Formula, Symmetry, System, Functional, Remark, Result, experiment
orthorhombic Sr2Co2O5, Ima2, -, DFT-PBE, -, formation energy -1.80 eV/atom, -
cubic RbOs2O6, Fd-3m, -, hybrid DFT (HSE06), -, calculated band gap 0.00 eV, "band gap = 0 eV (a metal, no gap)"
tetragonal Cr5B3, I4/mcm, -, r2SCAN+D3, -, lattice constant a 5.390 Å; lattice constant c 9.823 Å, a = 5.46 Å (Cr5B3 type)
cubic Pd2TiIn, Fm-3m, -, DFT-PBE, -, net magnetic moment 0.00 μB/atom, -
rhombohedral NaLuS2, R-3m, -, rev-vdW-DF2, -, volume 21.4 Å³/atom, "volume = 21.69 Å³/atom (300 K, diffraction)"
α-Ag3VO4, -, -, revPBE+D3, -, volume 14.3 Å³/atom, "volume = 14.55 Å³/atom (153 K, diffraction)"
rock-salt NaF, Fm-3m, -, r2SCANh, -, lattice constant a 4.582 Å, a = 4.62 Å (cubic)
hexagonal CrH, P63/mmc, -, BLYP, -, bulk modulus 225 GPa, "bulk modulus = 248 GPa (298 K, DAC XRD compression)"
orthorhombic CsCuZrS3, Cmcm, -, DFT (r2SCAN), -, formation energy -1.51 eV/atom, -
γ-CuBr, F-43m, on the r2SCAN structure, r2SCANh, -, calculated least direct gap 1.80 eV, "band gap = 3.08 eV (cubic (Td), single crystal, direct)"
Cu3Au-type HfRh3, -, -, PBE0, -, net magnetic moment 0.00 μB/atom, -
CsCl-type ScRh, -, -, BEEF-vdW, -, formation energy -1.03 eV/atom, formation enthalpy = -189 kJ/mol
CdCl2-type NiI2, -, at the r2SCAN+rVV10 geometry, hybrid DFT (HSE06), "on the structure from r²SCAN+rVV10, of the electrons alone, at long wavelengths", refractive index 2.37; birefringence 0.322, -
CaTaO2N, Pmc21, -, r2SCAN+D4, -, volume 12.2 Å³/atom, -
CsH2PO4, P21/m, -, HSEsol, -, lattice constant a 4.871 Å; lattice constant b 6.272 Å; lattice constant c 7.962 Å; cell angle β 109.81 degrees, "a = 7.912, b = 6.383, c = 4.882 Å (295 K, on the paper's own axes)"
Mn2Al3Si3O11(OH)3, P21/m, -, rev-vdW-DF2, -, elastic constant C33 269 GPa; elastic constant C44 58.8 GPa; elastic constant C66 86.3 GPa, -